1. Al2B4N3P3 (C222, No. 21), -1.5% uniaxial strain along [100]: PBEsol volume 10.1 Å³ per atom
2. In3Ga5P2As6 (R3m): MACE-MPA-0 (machine-learned potential) volume 25.2 Å³ per atom
3. LaNiB2 (Amm2): PET-OMat-S (machine-learned potential) volume 15.4 Å³ per atom
4. zinc-blende BP (F-43m), -1% biaxial strain in the (110) plane: PBEsol volume 11.4 Å³ per atom [experiment: unstrained BP (F-43m): volume 11.77 Å³/atom (diffraction)]
5. Ta2MoN3 (R32, No. 155), -1% uniaxial strain along [0001]: PBEsol volume 10.3 Å³ per atom
6. Fr4K2I5Br (C2/m, No. 12): r2SCAN+D3(BJ) volume 52.8 Å³ per atom
7. BaSbAs (Amm2, No. 38), at 4.5 GPa: rMS-RPBEl volume 29.7 Å³ per atom
8. CsBa2F5 (I4/mmm): rev-vdW-DF2 volume 21.8 Å³ per atom
9. WPt (P-1, No. 2): r2SCAN+SOC volume 15.3 Å³ per atom
10. Hf2RuRh (Fm-3m): PBEsol volume 16.7 Å³ per atom
11. MgCdSTe (P3m1, No. 156), +0.5% uniaxial strain along [0001]: HSE06 volume 29.2 Å³ per atom
12. YRuIrSi2 (I-4m2, No. 119): r²SCAN volume 16.4 Å³ per atom